First-principles data

[r2SCAN] Li4Mg2SiSe2 (P-3m1), neutral Se vacancy, Se-rich: E_form = 4.8 eV
[r2SCAN] Cs2Mg2CoSb3O12 (P-1): net magnetization = 0.0 μB/atom
[PBEsol] Ti2ReN4 (#129), (100) face: surface formation energy = 1.3 J/m2
[r2SCAN] TiSn3Ge4O12 (P-1), neutral Ti vacancy, Ti-rich: E_form = 9.8 eV
[r2SCAN] TaTcC2 (Imm2): ρ = 11.91 g/cm^3, E_hull (compound itself excluded from the hull) = 120 meV/atom, E_coh = 7.62 eV/atom, D(E_F) = 0.18 per eV per atom
[PBEsol, at the ground state's structure] La12OCl34 (#6), site: La5: estimated energy separation from the Ce³⁺ 5d state to the conduction band minimum = 1.12 eV
[r2SCAN+rVV10] Cs2In2Sb3 (#12): ρ = 4.92 g/cm^3, E_hull (compound itself excluded from the hull) = 144 meV/atom, E_coh = 2.56 eV/atom
[r2SCAN] RaCaSiO4 (Pnma): E_form = -3.2 eV/atom
[r2SCAN] VW4Ge2Si (#140), (321) face: surface formation energy = 2.1 J/m2
[r2SCAN] B6AsP5 (#156): atomic volume = 12 Å3/atom
[an optimally tuned hybrid with spin-orbit coupling] SrPdSnSe2S2 (#125): calculated bandgap = 2.3 eV
[r2SCAN] Ba8Hf6O19(O2) (#5): net magnetization = 0.0 μB/atom
[r2SCAN+rVV10] Ca3Mg2As2Te2 (#164): E_form = -1.5 eV/atom
[r2SCAN, against HSE06's band edges] YAlS3 (#62), Be at the Al position (BeAl): donor transition level below the conduction band minimum = 2.46 eV, dopant acceptor level above the VBM = 0.73 eV, distance of the deepest charge transition level from the closer band edge = 0.73 eV
[r2SCAN+U+rVV10] polar corundum gallium ferrite: bulk elastic modulus = 228 GPa [experiment: bulk modulus 223 GPa (powder, synchrotron X-ray diffraction in a diamond anvil cell)]
[r2SCAN] Ta3Al2C (#213), (221) face: surface formation energy = 2.5 J/m2